DFT results

r²SCAN run on TaIrRhZn (Imm2, #44) finished: lattice parameter a = 4.097 Å, b = 4.101 Å, lattice constant c = 6.984 Å, theoretical density = 15.32 g cm⁻³, nearest-neighbor distance averaged over all atoms = 2.692 Å, average distance between Ta and its 12 nearest neighbours = 2.761 Å
HSE06 run on Pb3S2Se (I4/mmm) finished: lattice parameter a = 4.271 Å, lattice constant c = 18.10 Å, theoretical density = 7.689 g cm⁻³, nearest-neighbor distance averaged over all atoms = 2.975 Å, distance from selenium to the closest atom in its first coordination shell = 3.020 Å, d_max from Se to its first coordination shell = 3.076 Å
r²SCAN run on AcZn2VN4 (I-42m, #121), under uniaxial strain of +2% in the [001] direction finished: lattice parameter a = 5.338 Å, lattice constant c = 7.496 Å, theoretical density = 7.226 g cm⁻³, nearest-neighbor distance averaged over all atoms = 1.979 Å, distance from zinc to the closest atom in its first coordination shell = 2.089 Å, d_max from Zn to its first coordination shell = 2.089 Å
r²SCAN run on MgCdHg2Se4 (I-42m, #121) finished: lattice parameter a = 6.127 Å, lattice constant c = 12.15 Å, theoretical density = 6.217 g cm⁻³, nearest-neighbor distance averaged over all atoms = 2.612 Å
r²SCAN run on AlBN2 (P3m1) finished: lattice parameter a = 2.857 Å, lattice constant c = 4.648 Å, theoretical density = 3.325 g cm⁻³, nearest-neighbor distance averaged over all atoms = 1.642 Å, distance from boron to the closest atom in its first coordination shell = 1.518 Å, d_max from B to its first coordination shell = 1.518 Å
HSE06 run on Cs2KRbS2 (P-4m2, #115) finished: lattice parameter a = 5.602 Å, lattice constant c = 7.921 Å, theoretical density = 3.037 g cm⁻³, nearest-neighbor distance averaged over all atoms = 3.423 Å, average distance between S and its 8 nearest neighbours = 3.430 Å
PBEsol run on double perovskite Ba2ErSbO6 finished: lattice parameter a = 8.379 Å, theoretical density = 7.447 g cm⁻³, nearest-neighbor distance averaged over all atoms = 2.209 Å; vs experimental value: a = 8.396 Å (experimental value quoted from Saines)
r²SCAN run on MgZnO2 (P-6m2, #187) finished: lattice parameter a = 3.472 Å, lattice constant c = 4.276 Å, theoretical density = 4.528 g cm⁻³, nearest-neighbor distance averaged over all atoms = 2.004 Å, distance from oxygen to the closest atom in its first coordination shell = 2.004 Å, d_max from O to its first coordination shell = 2.138 Å
HSE06+D3 run on GaBNAs (P-6m2, #187), (0001) biaxial strain, ε = -2% finished: lattice parameter a = 3.202 Å, lattice constant c = 7.196 Å, theoretical density = 4.404 g cm⁻³, nearest-neighbor distance averaged over all atoms = 1.849 Å, distance from boron to the closest atom in its first coordination shell = 1.849 Å, d_max from B to its first coordination shell = 1.849 Å
r²SCAN run on zinc aluminate spinel (Fd-3m, #227) finished: lattice parameter a = 8.079 Å, theoretical density = 4.619 g cm⁻³, nearest-neighbor distance averaged over all atoms = 1.917 Å, distance from aluminum to the closest atom in its first coordination shell = 1.912 Å, d_max from Al to its first coordination shell = 1.912 Å; vs experimental value: a = 8.085 Å (gahnite, spinel, 299 K, X-ray diffraction), density 4.55 g/cm³ (gahnite)
r²SCAN run on SnGe (P3m1, #156) finished: lattice parameter a = 4.337 Å, lattice constant c = 10.70 Å, theoretical density = 5.466 g cm⁻³, nearest-neighbor distance averaged over all atoms = 2.633 Å, distance from tin to the closest atom in its first coordination shell = 2.640 Å, d_max from Sn to its first coordination shell = 2.752 Å
r²SCAN run on V2Cr3 (I4/mmm, #139), (110) biaxial strain, ε = +0.5% finished: lattice parameter a = 2.878 Å, lattice constant c = 14.53 Å, theoretical density = 7.118 g cm⁻³, nearest-neighbor distance averaged over all atoms = 2.466 Å, distance from chromium to the closest atom in its first coordination shell = 2.433 Å, d_max from Cr to its first coordination shell = 2.544 Å
HSE06 run on NbMnAl2 (Imm2, #44) finished: lattice parameter a = 4.279 Å, b = 4.283 Å, lattice constant c = 6.053 Å, theoretical density = 6.042 g cm⁻³, nearest-neighbor distance averaged over all atoms = 2.619 Å, average distance between Nb and its 8 nearest neighbours = 2.621 Å
r2SCAN+D3(BJ) run on gallium monosulfide (R3m, #160), (0001) biaxial strain, ε = +3% finished: lattice parameter a = 3.684 Å, lattice constant c = 22.76 Å, theoretical density = 3.791 g cm⁻³, nearest-neighbor distance averaged over all atoms = 2.358 Å, distance from gallium to the closest atom in its first coordination shell = 2.358 Å, d_max from Ga to its first coordination shell = 2.438 Å; vs experimental value: unstrained GaS (3-layer polytype, R3m): a = 3.601, c = 23.38 Å (powder, X-ray diffraction); unstrained GaS (hexagonal (lamellar), P63/mmc): density 3.86 g/cm³
PBEsol run on CsKLi2Se2 (P4mm, #99) finished: lattice parameter a = 4.527 Å, lattice constant c = 7.785 Å, theoretical density = 3.579 g cm⁻³, nearest-neighbor distance averaged over all atoms = 2.883 Å
r²SCAN run on BaB2GeO6 (R-3, #148), under uniaxial strain of -0.75% in the [0001] direction finished: lattice parameter a = 4.861 Å, lattice constant c = 17.14 Å, theoretical density = 4.654 g cm⁻³, nearest-neighbor distance averaged over all atoms = 1.560 Å, distance from boron to the closest atom in its first coordination shell = 1.376 Å, d_max from B to its first coordination shell = 1.376 Å
r²SCAN run on TiHfCN (I-4m2) finished: lattice parameter a = 4.449 Å, lattice constant c = 8.925 Å, theoretical density = 9.487 g cm⁻³, nearest-neighbor distance averaged over all atoms = 2.205 Å
r²SCAN run on BaPdSbO6 (P312) finished: lattice parameter a = 5.254 Å, lattice constant c = 5.840 Å, theoretical density = 5.489 g cm⁻³, nearest-neighbor distance averaged over all atoms = 2.059 Å
HSE06 run on NaKInGaF6 (F-43m, #216) finished: lattice parameter a = 8.406 Å, theoretical density = 4.033 g cm⁻³, nearest-neighbor distance averaged over all atoms = 2.158 Å, distance from gallium to the closest atom in its first coordination shell = 1.904 Å, d_max from Ga to its first coordination shell = 1.904 Å
r²SCAN run on Hf3Ti2In (Cmmm), at 3 GPa finished: lattice parameter a = 4.309 Å, b = 13.18 Å, lattice constant c = 4.190 Å, theoretical density = 10.41 g cm⁻³, nearest-neighbor distance averaged over all atoms = 2.970 Å, distance from titanium to the closest atom in its first coordination shell = 2.952 Å
r²SCAN run on magnesium gallium oxide (R3m, #160) finished: lattice parameter a = 5.880 Å, lattice constant c = 14.37 Å, theoretical density = 5.276 g cm⁻³, nearest-neighbor distance averaged over all atoms = 1.931 Å; vs experimental value: MgGa2O4 (spinel, Fd-3m): density 5.298 g/cm³ (X-ray density)
r²SCAN run on In2NAs (P-4m2, #115) finished: lattice parameter a = 3.925 Å, lattice constant c = 5.534 Å, theoretical density = 6.206 g cm⁻³, nearest-neighbor distance averaged over all atoms = 2.332 Å, distance from nitrogen to the closest atom in its first coordination shell = 2.252 Å, d_max from N to its first coordination shell = 2.252 Å
r²SCAN run on strontium orthogermanate (I4/mmm, #139), (001) biaxial strain, ε = +1% finished: lattice parameter a = 3.873 Å, lattice constant c = 12.27 Å, theoretical density = 5.628 g cm⁻³, nearest-neighbor distance averaged over all atoms = 2.071 Å, distance from germanium to the closest atom in its first coordination shell = 1.885 Å, d_max from Ge to its first coordination shell = 1.937 Å
r2SCAN+D3(BJ) run on VSn2S3Se3 (R3, #146), (0001) biaxial strain, ε = +1.2% finished: lattice parameter a = 6.485 Å, lattice constant c = 17.31 Å, theoretical density = 4.909 g cm⁻³, nearest-neighbor distance averaged over all atoms = 2.480 Å, distance from selenium to the closest atom in its first coordination shell = 2.647 Å, d_max from Se to its first coordination shell = 2.661 Å